Simulation summary

crystal; space group; system; expt.; functional; remark; result
Fe8Zn; I4/mmm; (110) slab, 11.9 Å film; -; DFT (PBEsol); -; "density of states within about 0.2 eV of the Fermi level 1.169 states/eV per atom; spin polarisation near the Fermi level -22.62 %; largest spin moment on one atom 2.599 μB"
MAX-phase V2GaC; -; -; -; v2-sregTM; -; density of states within about 0.4 eV of the Fermi level 0.570 states/eV per atom
BaSrTe2; R-3m; -; -; hybrid DFT (HSE06); -; "calculated widest gap near the Fermi level 2.365 eV; calculated gap between filled and empty levels 2.365 eV"
Hf2TiZrO8; I-4; neutral vacant Ti site, 48-atom cell; -; r2SCAN+D3(BJ)-ATM; -; "net spin moment of the cell 4 μB; largest spin moment on one atom 0.752 μB"
Rh5Zn; P4/mmm; (101) surface, 13.1 Å film; -; optB86b-vdW; -; work function 4.86 eV
Ba3SiO5; P-43m; Sb substituting for Si, 1 in 4; -; DD-r2SCANH; -; "calculated gap between filled and empty levels 2.568 eV; net spin moment of the cell 1 μB; largest spin moment on one atom 0.156 μB"
SrMg5In2; Immm; (010) slab, 13.0 Å film; -; HSEsol; -; calculated band gap 0.00 eV
TiNb7Al4C4; P3m1; Ge substituting for C (site 2 of 4), 6.25% Ge; -; DFT (r2SCAN); -; "lattice constant a 3.120 Å; lattice constant c 27.90 Å; mean distance from the doped site to its 6 nearest neighbours 2.363 Å; change in volume per atom 1.590 %"
RbLiH2Cl4; I222; -; -; AM05; -; mean electron effective mass 0.48 electron masses
chalcopyrite ZnSiAs2; I-42d; -; band gap 1.74 eV (experimental pseudodirect gap quoted from Landolt-Börnstein); optB86b-vdW; -; "calculated widest gap near the Fermi level 1.060 eV; calculated gap between filled and empty levels 1.060 eV"
Fe2P2O7; C2/m; (010) slab, 11.9 Å film; -; hybrid DFT (HSE06); doubtful: the cells may differ in a second way, such as a distortion that only some of them made, so their differences needn't come from the stated change; electron affinity 2.14 eV
IrCo4; I4/mmm; -; -; hybrid DFT (HSE06); -; net magnetic moment 1.71 μB per atom